Computed values

When CdCN2 [R-3m] is calculated with r²SCAN, the average volume per atom is 13.2 Å³/atom. Experiment gives CdCN2 (R-3m) a volume of 13.10 Å³/atom (diffraction). We ran r2SCAN+rVV10 on PbBi2NiO6 [P21/c] and found that its average volume per atom is 13.1 Å³/atom. We ran r²SCAN on tetragonal Sr$_{6}$Cd$_{5}$ [I4/mmm, tetragonal] and found that its average volume per atom is 35.0 Å³/atom. When orthorhombic RbGaGeAs$_{4}$ [Pnma, orthorhombic] is calculated with r2SCAN+rVV10, the average volume per atom is 25.6 Å³/atom. We ran PBE0 on Ba3La8SbF32 [P1] and found that its average volume per atom is 14.8 Å³/atom. We ran r2SCAN+rVV10 on orthorhombic Cs$_{4}$Mg$_{3}$Cl$_{10}$ [Cmce, orthorhombic] and found that its average volume per atom is 29.2 Å³/atom. We ran r²SCAN on scheelite-type BaMoO4 [I41/a] and found that its average volume per atom is 16.8 Å³/atom. Experimentally, it has a volume of 16.67 Å³/atom (298 K, diffraction). We ran r2SCAN+rVV10 on rhombohedral Ca$_{6}$N$_{2}$Te$_{3}$ [R$\bar{3}$c, rhombohedral] and found that its average volume per atom is 24.6 Å³/atom. When trigonal PtAs [P$\bar{3}$m1, trigonal] is calculated with r²SCAN, the average volume per atom is 19.4 Å³/atom. When orthorhombic Ba$_{4}$Fe$_{4}$O$_{11}$ [Cmmm, orthorhombic] is calculated with r²SCAN, the average volume per atom is 13.2 Å³/atom. When Hf3ZrO8 [I-42m] is calculated with r²SCAN, the average volume per atom is 11.2 Å³/atom. When tetragonal Nb$_{3}$S$_{2}$ [I4/mmm, tetragonal] is calculated with r2SCAN+rVV10, the average volume per atom is 17.2 Å³/atom.